Computed values

Formula & Symmetry & Case & Theory & Remark & Result & experiment \\
\hline
half-Heusler MnPtSn & - & - & vdW-DF3-opt2 & - & cell volume per atom 19.5 A^3/atom & volume = 20.48 Å³/atom (diffraction) \\
Ga$_{2}$Sn$_{2}$S$_{5}$ & Pna2$_{1}$ & geometry: r2SCAN & TASK & - & calculated minimum vertical gap between the valence and conduction bands 2.79 eV & - \\
CdCl2-type cobaltous chloride & - & - & DFT-r2SCAN & - & ΔH$_{f}$ -1.02 eV/atom & formation enthalpy = -312.75 kJ/mol (298.15 K) \\
CsYZnSe$_{3}$ & Cmcm & - & DFT-r2SCAN & - & lattice parameter a 4.159 Å; lattice parameter b 16.092 Å; cell parameter along the c axis 10.981 Å & a = 4.141, b = 15.815, c = 10.928 Å (153 K, diffraction, on the paper's own axes) \\
trirutile zinc tantalate & - & - & PBE0 & - & calculated E$_{gap}$ 5.28 eV & ZnTa2O6 (Pbcn): band gap = 4.36 eV \\
elemental thallium & P6$_{3}$/mmc & - & DFT-r2SCAN & - & cell volume per atom 30.1 A^3/atom & volume = 28.57 Å³/atom (297 K, diffraction) \\
mercury thioindate thiospinel & - & geometry: r2SCAN & DD-r2SCANH with spin-orbit coupling & - & calculated E$_{gap}$ 1.65 eV & band gap = 2.0 eV (spinel) \\
manganese metagermanate & Pbca & - & revPBE & - & longitudinal sound velocity 4.48 km/s; speed of sound (shear) 2.63 km/s; T$_{D}$ 366 K & Debye temperature = 230 K (orthopyroxene (enstatite type), calorimetric, from heat capacity between 15.6 and 29 K); MnGeO3 (ilmenite structure, R-3): longitudinal speed of sound = 6.96 km/s (polycrystal), transverse speed of sound = 3.61 km/s (polycrystal) \\
Heusler Ru2MnGa & Fm-3m & - & r2SCAN+D4 & - & lattice parameter a 5.944 Å & a = 5.992 Å (L21, 298 K) \\
1T-HfTe2 & P-3m1 & - & revPBE & it relaxed far from the starting structure & lattice parameter a 4.030 Å; cell parameter along the c axis 9.962 Å & a = 3.949, c = 6.651 Å (octahedral, metal-rich sample) \\
α-silver gallate & R$\bar{3}$m & - & PBE0 & - & cell volume per atom 12.0 A^3/atom & AgGaO2 (Pna21): volume = 13.59 Å³/atom (293 K, diffraction) \\
double perovskite lanthanum magnesium titanate & - & geometry: r2SCAN & DD-r2SCANH with spin-orbit coupling & - & calculated E$_{gap}$ 5.60 eV & - \\
CoSb2O6 & P42/mnm & - & rev-vdW-DF2 & - & cell volume per atom 11.6 A^3/atom & volume = 11.14 Å³/atom (diffraction) \\
D88 pentatitanium trisilicide & - & - & DFT-HSE06 & - & ΔH$_{f}$ -0.83 eV/atom & formation enthalpy = -580 kJ/mol (298 K) \\
karrooite (magnesium dititanate) & Cmcm & - & PBE+D3 & - & cell volume per atom 11.4 A^3/atom & volume = 11.37 Å³/atom (diffraction) \\
vacancy-ordered double perovskite Cs2TeBr6 & Fm-3m & - & optB88-vdW & - & ΔH$_{f}$ -1.17 eV/atom & - \\
cadmium thioindate & Fd$\bar{3}$m & geometry: r2SCAN & evGW0 & - & calculated E$_{gap}$ 2.52 eV & band gap = 2.2 eV (spinel, 298 K, indirect) \\
C15 ZrV$_{2}$ & Fd$\bar{3}$m & - & vdW-DF3-opt2 & - & ΔH$_{f}$ 0.04 eV/atom & - \\
chalcopyrite silver indium disulfide & - & - & revPBE & - & ΔH$_{f}$ -0.42 eV/atom & - \\
InSb$_{2}$Se$_{4}$Br & C2/m & - & optB86b-vdW & - & cell volume per atom 27.6 A^3/atom & volume = 27.35 Å³/atom (293 K, diffraction) \\
tetragonal thallium indium selenide & - & r2SCAN+rVV10 optimized structure & DD-RSH-CAM with spin-orbit coupling & - & calculated E$_{gap}$ 1.01 eV & band gap = 1.21 eV (single crystal, indirect) \\
CeRhAs & Pnma & - & RPBE, Reuss's bound, as under hydrostatic pressure & - & K$_{0}$ 86 GPa & bulk modulus = 70 GPa (250 K, synchrotron powder XRD in a diamond anvil cell to 2.5 GPa) \\
EuBiW2O9 & Pnma & - & revPBE & - & magnetic moment per atom 0.46 μB/atom & - \\
HoMnO3 & P63cm & - & revTPSS & - & ΔH$_{f}$ -2.72 eV/atom & - \\
hexagonal InGaO$_{3}$ & P6$_{3}$/mmc & geometry: r2SCAN & PBE0 & - & calculated E$_{gap}$ 3.98 eV & InGaO3 (β-Ga2O3 type, C2/m): band gap = 3.3 eV (approximate) \\
alpha-Zr & P63/mmc & - & BLYP & - & K$_{0}$ 89 GPa & bulk modulus = 91 GPa (hexagonal) \\
double perovskite cesium sodium iron chloride & - & - & BLYP & - & maximum Gamma-point phonon wavenumber with the LO-TO correction 250 1/cm & - \\
tetragonal sodium tetrathioantimonate & P$\bar{4}$2$_{1}$c & - & revPBE+D3 & - & ΔH$_{f}$ -0.89 eV/atom & - \\
magnesite (magnesium carbonate) & - & - & DFT-HSE06 & - & lattice parameter a 4.636 Å; cell parameter along the c axis 15.080 Å & a = 4.633, c = 15.016 Å (magnesite, synthetic) \\
cobaltous fluoride & P4$_{2}$/mnm & - & HSE06+D3 & D3 may have made this false & calculated E$_{gap}$ 5.01 eV & - \\
CeCu2Si2 & I4/mmm & - & DFT-PBEsol & - & ΔH$_{f}$ -0.60 eV/atom & - \\
LiIn & Fd-3m & - & vdW-DF3-opt2 & - & isotropic modulus of rigidity 9.77 GPa; isotropic Young's modulus 26.8 GPa; isotropic Poisson's ratio 0.373; C11 37.0 GPa; C12 34.5 GPa; C13 34.5 GPa & C11 = 56 GPa, C12 = 41.69 GPa (single crystal, 293 K, ultrasonic) \\